EuAg5 (P6/mmm): calculated and measured properties

Lattice constant a. Calculations give 5.671 Å with DFT-PBE and 5.535 Å with DFT-PBEsol. Measurements give 5.62 Å (CaCu5 type, powder).

Lattice constant c. Calculations give 4.58 Å with DFT-PBEsol and 4.694 Å with DFT-PBE. Measurements give 4.644 Å (diffraction).

Volume. Calculations give 21.88 Å³/atom with PET-OMat-S (machine-learned potential), 21.2 Å³/atom with DFT-r2SCAN, 22.23 Å³/atom with MACE-MPA-0 (machine-learned potential), 20.31 Å³/atom with DFT-PBEsol and 21.79 Å³/atom with DFT-PBE. Experiment gives 21.17 Å³/atom (diffraction).